Task: estimate the PBEsol result for CuAg (space group P2_1/m).
Answer: heat of formation 0.08 eV/atom

Q: What does vdW-DF3-opt1 give for Mo2Ru5 (space group R-3m) (remark: doubtful: it includes the strain energy of another functional's geometry)?
A: The heat of formation is 0.14 eV/atom.

Task: estimate the TPSS result for Al2AsBi (space group I-42d) (remark: doubtful: it includes the strain energy of another functional's geometry).
Answer: heat of formation -0.15 eV/atom

Q: What does WC give for Bi3Sr2Ba2LiO12 (space group Fmmm) (remark: doubtful: it includes the strain energy of another functional's geometry)?
A: The heat of formation is -1.82 eV/atom.

Task: estimate the HSE06 result for AuKSe (space group Cmcm).
Answer: heat of formation -0.82 eV/atom

Q: What does PBEsol give for AlGaSSe2 (space group Cc)?
A: The heat of formation is -0.74 eV/atom.

Q: What does N12 give for PbCs2Cl6 (space group P-3m1)?
A: The heat of formation is -1.29 eV/atom.

Q: What does PBEsol give for SnHfS2 (space group R-3m)?
A: The heat of formation is -1.15 eV/atom.

Q: What does LAK give for Ru2PbBaO6 (space group P3m1) (remark: doubtful: it includes the strain energy of another functional's geometry)?
A: The heat of formation is -1.66 eV/atom.

Task: estimate the MACE-MPA-0 (machine-learned potential) result for Ga2Ag8Sb (space group C2/m).
Answer: heat of formation -0.01 eV/atom

Q: What does r²SCAN give for SnBa2SiS6 (space group C2)?
A: The heat of formation is -1.41 eV/atom.

Task: estimate the HSE06 result for Al4V8CN3 (space group P-3m1).
Answer: heat of formation -0.81 eV/atom

Q: What does SevenNet-0 (machine-learned potential) give for NiPdCo6 (space group P3m1)?
A: The heat of formation is 0.05 eV/atom.

Task: estimate the LDA result for RhKTe2 (space group P-3m1) (remark: doubtful: it includes the strain energy of another functional's geometry).
Answer: heat of formation -0.64 eV/atom

Measurements on RhO2 (P42/mnm) find a formation enthalpy of -244.9 kJ/mol, or -0.8462 eV/atom (powder, 298.15 K, solid-state EMF cell).
Task: estimate the r²SCAN result for RhO2 (space group Pa-3).
Answer: heat of formation -0.89 eV/atom

Q: What does PET-MAD-S 1.6 (machine-learned potential) give for Ta2TiGe6 (space group C222)?
A: The heat of formation is -0.27 eV/atom.

Q: What does r2SCAN+SOC give for Pt2B (space group Pnnm)?
A: The heat of formation is -0.24 eV/atom.

Task: estimate the r²SCAN result for Al2Zn2FeMn3 (space group Fmmm).
Answer: heat of formation -0.18 eV/atom

Task: estimate the MACE-MPA-0 (machine-learned potential) result for GaCaBa (space group P4/nmm).
Answer: heat of formation -0.30 eV/atom

Task: estimate the PET-OMAD-S (machine-learned potential) result for YIrZn (space group Cmcm).
Answer: heat of formation -0.65 eV/atom

Task: estimate the rev-vdW-DF2 result for PtHf2S6 (space group C2/m).
Answer: heat of formation -1.27 eV/atom

Task: estimate the PBEsol result for Ag4ScLuO8 (space group I-4).
Answer: heat of formation -1.36 eV/atom

Task: estimate the WC result for CuLaSrTe3 (space group P2_1/m) (remark: doubtful: it includes the strain energy of another functional's geometry).
Answer: heat of formation -1.23 eV/atom

Q: What does r²SCAN give for PbSnIn2Ta8C4 (space group Imm2)?
A: The heat of formation is -0.39 eV/atom.

Q: What does PBEsol give for Zr3Ni4Bi2Sb2 (space group I-42m)?
A: The heat of formation is -0.57 eV/atom.

Task: estimate the MACE-MPA-0 (machine-learned potential) result for GaIn8 (space group I4/mmm) (remark: doubtful: it relaxed to a cell whose proportions differ from the given one's by over 8%).
Answer: heat of formation 0.01 eV/atom

Task: estimate the r²SCAN result for Al6SO2Se6 (space group Imm2).
Answer: heat of formation -1.45 eV/atom

Q: What does PBEsol+D3(BJ) give for Sr3Ba3S2Te2Se2 (space group P2/m)?
A: The heat of formation is -2.12 eV/atom.

Q: What does PBEsol give for ZnPdRhY (space group F-43m)?
A: The heat of formation is -0.65 eV/atom.

Q: What does HSE06 give for BiNbO4 (space group P-1) (remark: doubtful: it includes the strain energy of another functional's geometry)?
A: The heat of formation is -2.20 eV/atom.

Task: estimate the r²SCAN result for Sn3CdTe4 (space group Pm-3m).
Answer: heat of formation -0.30 eV/atom

Q: What does r2SCAN-L give for AlNiPtMg (space group F-43m) (remark: doubtful: it includes the strain energy of another functional's geometry)?
A: The heat of formation is -0.69 eV/atom.